First-principles data

DFT-r2SCAN run on C15 ZrMo2 (space group #227) finished: V/N = 18.2 A^3/atom [experiment: volume 17.92 Å³/atom (diffraction)]